DFT results

formula, space group, system, method, volume [Å³/atom], measured
AgAsBa, #194, [0001] axis strained uniaxially by -1.5%, SevenNet-l3i5+D3(BJ) (machine-learned potential), 27.1, unstrained AgAsBa (P63/mmc): volume = 27.32 Å³/atom (diffraction)
BaSrHfTiO6, Pmmm, +2% biaxial strain in the (100) plane, r²SCAN, 13.7, -
Ge3N8Si3, #6, -, PBE, 11.6, -
BST50 (BaSrTi2O6), #160, -, PBE, 12.8, -
Cd2SeTe, P3m1, -1.5% biaxial strain in the (0001) plane, bond-order (force field), 30.1, -
trigonal tellurium, #152, [11-20] axis strained uniaxially by -1.5%, r²SCAN+D3(BJ), 33.9, unstrained Te (P3121): volume = 34.00 Å³/atom (diffraction)
CSi3, #160, -, PBEsol, 14.1, -
Ag2H6Li, #150, ε_biax = +3% in the (10-10) plane, LDA, 8.9, -